Computed values

According to DFT (PBEsol), Be2Zn3CdSe4Te2 (P1) has a lowest q = 0 optical phonon frequency ν_opt (minus sign if imaginary) of 47.56 cm-1, a mean electronic dielectric constant ε∞ of 7.618 and an orientationally averaged refractive index in the long-wavelength limit of 2.760. According to r2SCAN meta-GGA, tetragonal VLaO4 has a cell parameter a of 7.462 Å, a length of lattice vector c of 6.549 Å, a density of 4.623 g/cm3, an avg. NN distance rNN of 1.841 Å and a mean bond length at the La site for 8-fold coordination of 2.511 Å. When it is measured, a = 7.457, c = 6.548 Å (powder). According to r2SCAN meta-GGA, Hf3TaO (Pm-3m) (remark: without LO-TO splitting) has a highest optical phonon frequency at Γ of 480 cm-1. At the GW (G0W0 from r²SCAN) level, InGaP2 (C2/m) shows a calculated band gap of 1.12 eV. When InGaP2 (phase not stated) is measured, the band gap is 1.8 eV.